Computed values

rVV10 run on Sn2Sc2S5 (P-3m1) finished: formation energy from the elements = -1.33 eV per atom
BEEF-vdW run on K₂GeSeTe (P2₁/m) finished: computed electronic band gap = 0.85 eV
PBEsol0 run on CdAlSbSe (R3m), (0001)-plane biaxial strain: -3.6%, cell clamped out of plane finished: computed electronic band gap = 1.79 eV
PBEsol run on Nb6CN2 (P-31m) finished: DOS near EF (about ±0.2 eV) = 0.362 states/eV per atom, arithmetic mean of the Voigt and Reuss shear moduli = 127.7 GPa, aggregate Young's modulus Y (VRH) = 331.0 GPa, C11 = 435.9 GPa, C12 = 181.4 GPa, C13 = 189.7 GPa
HSE06 run on HfPbO₄ (Pmmm), fixed HfSnO₄ cell finished: computed electronic band gap = 2.51 eV
HSE06 run on Ag2CuVTe4 (P-42m) finished: computed min. direct gap = 1.274 eV
r2SCAN run on V₂Ag₅Au₃ (Amm2) (remark: doubtful: two programs disagree under PBEsol) finished: largest atomic spin magnetic moment = 2.321 μ_B, alloy formation enthalpy from the I4/mmm parent compounds VAu₄ and VAg₄ = -75.00 meV/atom
MACE-MPA-0 (machine-learned potential) run on NaCdPO4 (I-4) finished: formation energy from the elements = -2.15 eV per atom
HSE06 run on CaNi₄O₈ (R3̄m) finished: largest atomic spin magnetic moment = 1.732 μ_B
r2SCAN run on InGaZnO₄ (R3m), [0001] axis strained by +2%, remaining dimensions unchanged finished: E_strained − E_unstrained = 3.860 meV/atom, σ_uniaxial (tensile > 0) = 5.235 GPa
HSE06 run on GaAl3N2Sb2 (Cmm2) finished: formation energy from the elements = -0.33 eV per atom
PET-OMat-S+D3(BJ) (machine-learned potential) run on hexagonal BaBr₂, uniaxial strain ∥ [11̄00]: +1.5% finished: cell volume per atom = 34.0 Å³/atom; vs experiment: unstrained BaBr2 (Pnma): volume = 33.90 Å³/atom (diffraction)
PBEsol run on Si₃Se₄ (Pbam), uniaxial strain ∥ [010]: +0.8% (remark: doubtful: it relaxed to a cell whose proportions differ from the given one's by over 8%) finished: E_strained − E_unstrained = 0.337 meV/atom, σ_uniaxial (tensile > 0) = 0.739 GPa
PBEsol run on NaAlBiH (P6₃mc) (remark: doubtful) finished: static relative permittivity = 16.7
bond-order (force field) run on ordered CdTe₀.₇₅Se₀.₂₅ (P4̄3m) finished: alloy formation enthalpy from the F4̄3m parent compounds CdTe and CdSe = 9.449 meV/atom
MACE-MPA-0 (machine-learned potential) run on KO₃ (P2₁) (remark: doubtful: it relaxed to a cell whose proportions differ from the given one's by over 8%) finished: bulk elastic modulus = 16 GPa
PBEsol run on Al₄GeO₈ (C2/m), [100] axis strained by +2%, remaining dimensions unchanged finished: lowest ω_opt(Γ) (< 0 if imaginary) = 164.8 cm⁻¹, relative permittivity εr (electronic contribution, averaged over directions) = 3.268, n_avg (long-wavelength limit, mean over directions) = 1.808
r2SCAN+D3(BJ)-ATM run on TiAu4 (I4/m), +0.8% biaxial strain in the (110) plane finished: cell volume per atom = 16.9 Å³/atom
HSE06 run on Sc₆WO₁₂ (R3̄), sheared by +3.6% between the [11̄00] and [0001] axes finished: lowest ω_opt(Γ) (< 0 if imaginary) = 127.5 cm⁻¹
r2SCAN+D3(BJ) run on ordered InGaTe₁.₅Se₁.₅ (Cm) finished: electron effective mass = 0.14 m_0
r2SCAN+D3(BJ) run on Sr₂AuAs (Fm3̄m), fixed Ca₂AuAs cell finished: computed electronic band gap = 0.58 eV
LDA run on ordered Ga₀.₂₅Al₀.₇₅As₀.₅P₀.₂₅Sb₀.₂₅ (Cm) finished: computed min. direct gap = 0.530 eV
PET-MAD-S 1.6+D3(BJ) (machine-learned potential) run on CaMgBiBr (R3̄m), fixed CaMgBiI cell finished: lowest ω_opt(Γ) (< 0 if imaginary) = 33.81 cm⁻¹
HSE06 run on Sc₃Cu₂Zn (P4/mmm), uniaxial strain ∥ [110]: +1% finished: DOS near EF (about ±0.2 eV) = 0.512 states/eV per atom, E_strained − E_unstrained = 0.742 meV/atom, σ_uniaxial (tensile > 0) = 1.195 GPa